DFT results

When a Pd-for-W substitution (Pd_W) in monoclinic barium tungstate (BaWO4) [C2/c, no. 15] (1 out of 4) is calculated with hybrid DFT (HSE06), the calculated widest DOS gap near the Fermi level EF is 2.797 eV and the calculated HOMO-LUMO gap is 2.488 eV. When tetragonal MoNbN [P4/nmm, no. 129] is calculated with DFT (r2SCAN), the mean density of states in a window of roughly ±0.2 eV centred on EF is 0.294 states/eV per atom. When the tetragonal InAu4(100) surface [I4/m, no. 87] (13.2 Å slab) is calculated with DFT (PBEsol), the work function Φ is 4.77 eV. When the (10-10) surface of Ba2NiF6 [P-3m1] (9.9 Å film) is calculated with hybrid DFT (HSE06), the ionization potential (IP) is 6.00 eV. When the hexagonal Ir3Ru(0001) surface [P6_3/mmc, no. 194] (10.9 Å slab) is calculated with optB88-vdW, the mean density of states in a window of roughly ±0.2 eV centred on EF is 1.216 states/eV per atom. We ran DFT (r2SCAN) on a neutral Al vacancy (site 2 of 5) in ZnGa3Al12 [P4/mmm] (32-atom cell) and found that its mean density of states in a window of roughly ±0.4 eV centred on EF is 0.379 states/eV per atom. When the (110) face of zircon-type yttrium chromate(V) (10.0 Å slab) is calculated with BLYP, the net magnetic moment μ is 0.17 Bohr magnetons per atom. When an atomically thin sheet of rhombohedral Bi2BaO4 [R-3m, no. 166] (layer count 2) is calculated with HISS, the ionization potential (IP) is 5.26 eV. We ran SevenNet-l3i5 (machine-learned potential) on Y2RuCo [Fm-3m] and found that its lowest zone-center optical phonon frequency (negative if imaginary) is 124.1 cm^-1. We ran hybrid DFT (HSE06) on Se substituting for P in CaRuFeP2 [I-4m2] (1 in 10) and found that its mean density of states in a window of roughly ±0.4 eV centred on EF is 0.241 states/eV per atom. We ran TPSS on rhombohedral gallium(II) sulfide (GaS) [R-3m, no. 166] and found that its calculated widest DOS gap near the Fermi level EF is 1.758 eV and its calculated HOMO-LUMO gap is 1.758 eV. Measurements on GaS (3-layer polytype, R-3m) find a band gap of 2.55 eV (film, room-temperature photoluminescence). We ran DFT (PBEsol) on orthorhombic ZnMgSi2As4 [Ama2, no. 40] and found that its ΘD (elastic) is 289.9 K. When a Hf-for-Ti substitution (Hf_Ti) (5-fold site) in tetragonal Ti2Ge [P4/nmm, no. 129] (1 out of 16) is calculated with MACE-MPA-0 (machine-learned potential), the substitution energy E_sub is -0.10 eV. When monoclinic VZr2Te6 [C2/m, no. 12] is calculated with rVV10, the mean density of states in a window of roughly ±0.4 eV centred on EF is 0.559 states/eV per atom, the spin polarisation in the vicinity of the Fermi level is 50.91 % and the largest atomic spin magnetic moment is 1.641 Bohr magnetons. When the monoclinic Al2GaMg2(001) surface [P2/m, no. 10] (6.9 Å slab) is calculated with DFT (LDA) (remark: doubtful: it includes the strain energy of another functional's geometry), the surface formation energy is 0.96 J m-2. When the trigonal VMoC2(10-10) surface [P-3m1, no. 164] (9.9 Å slab) is calculated with DFT (PBEsol), the surface formation energy is 2.23 J m-2. We ran DFT (LDA) on the tetragonal UAsTe(100) surface [P4/nmm, no. 129] (8.1 Å slab) and found that its net magnetic moment μ is 0.67 Bohr magnetons per atom. We ran PET-OMAD-S+D3(BJ) (machine-learned potential) on Cd8TeSe4S3 [P3m1] and found that its Hill shear modulus is 13.90 GPa, its isotropic Young's modulus in the Voigt–Reuss–Hill (VRH) scheme is 38.58 GPa, its elastic stiffness c11 is 76.00 GPa, its elastic stiffness c12 is 51.17 GPa, its elastic stiffness c13 is 42.91 GPa and its elastic stiffness c33 is 88.57 GPa. When a F-for-O substitution (F_O) (site 1 of 4) in monoclinic copper(II) orthovanadate (Cu3V2O8) [P2_1/c, no. 14] (1 out of 16) is calculated with DFT (r2SCAN) (remark: not the ground state), the lattice parameter a is 6.279 angstrom, the cell parameter along the b axis is 7.998 angstrom, the c-axis lattice parameter is 6.487 angstrom, the ⟨dNN⟩ (dopant site, 3-fold coordination) is 2.094 angstrom and the change in average atomic volume is 2.541 %. When the cubic RhKRb2F6(110) surface [Fm-3m, no. 225] (9.4 Å slab) is calculated with hybrid DFT (HSE06), the calculated energy band gap is 4.26 eV. When a (11-20) film of Ta2VC2 (about 9 Å thick (on the ordered crystal's own axes), with Nb for the outermost Ta) is calculated with DFT (r2SCAN), the net magnetic moment μ is 0.08 Bohr magnetons per atom. When Sc substituting for Cd in chalcopyrite CdSiAs2 [I-42d] (1 in 8) is calculated with DFT (r2SCAN), the substitution energy E_sub is -0.56 eV. When a F-for-C substitution (F_C) (site 3 of 5) in rhombohedral MoZr3HfC5 [R3m, no. 160] (1 out of 15) is calculated with r2SCAN+D3(BJ) (remark: doubtful: it includes the strain energy of another functional's geometry), the substitution energy E_sub is -3.48 eV. We ran r2SCAN+SOC on Hf substituting for Ta in TaIrSi [Pnma] (1 in 8) (remark: doubtful: it includes the strain energy of another functional's geometry) and found that its substitution energy E_sub is -0.87 eV.